DFT results

rhombohedral Ni3C, Cl(C), dopant: Cl, 12.5% by GGA-PBEsol => mean density of states in a window of roughly ±0.4 eV centred on EF 0.636 states/eV per atom
HgAg2GeSTe3 (Cm, monoclinic), As(S), substituted fraction x = 1/4 by r2SCAN+rVV10 => theoretical energy gap between occupied and unoccupied states 0.000 eV
(100) AgKSe surface (P4/nmm, tetragonal), 4.4 Å thick film by PBEsol+D3(BJ) => valence band maximum below the vacuum level 2.4 eV
Au2Y7Te2 (Imm2, orthorhombic), V(Y)^{0} (next to 3 Te), 33-atom supercell, elemental reference states by HSE (remark: doubtful: it includes the strain energy of another functional's geometry) => defect formation enthalpy ΔHf 2.3 eV
K2BaSnI6 (R3), Rb dopant on a K site (site 1 of 2), 1-in-6 replacement by HSE (remark: doubtful: it includes the strain energy of another functional's geometry) => energy of substitution 0.0 eV
Hf6N2O (P-31m), P substituting for N, 1 in 6 by r2SCAN+D3(BJ)-ATM+SOC => energy of substitution 2.3 eV
PdFeTe2 (P-3m1), (10-10) surface, 10.3 Å film by GGA-PBEsol => WF 4.7 eV
RuTaLiSi (F-43m, cubic) by r2SCAN-L (remark: doubtful: it includes the strain energy of another functional's geometry) => formation enthalpy -0.5 eV per atom
(100) SnPb4Te5 surface (I4/mmm, tetragonal), 9.1 Å thick film by HSEsol => electron affinity χ 3.8 eV
beta-FeB (Pnma) by GGA-PBEsol => unit-cell parameter a 5.349 angstrom, unit-cell edge length b 2.942 angstrom, lattice constant c 3.969 angstrom, ρ 7.088 g cm⁻³, average nearest-neighbor distance ⟨dNN⟩ 1.958 angstrom, closest atom–atom distance 1.792 angstrom [experimental value: a = 5.502, b = 2.948, c = 4.06 Å (300 K, diffraction, on the paper's own axes), density = 6.75 g/cm³]
CdCaI4 (C2/m, monoclinic), 2D form, 2 monolayers by HSE06+D3 => average nearest-neighbor distance ⟨dNN⟩ 3.040 angstrom, thickness between the outermost atoms 10.62 angstrom, mean interlayer distance 7.086 angstrom
HfSb2 (I4/mcm, tetragonal) by GGA-PBEsol (remark: without LO-TO splitting) => highest optical phonon frequency at Γ 204 cm-1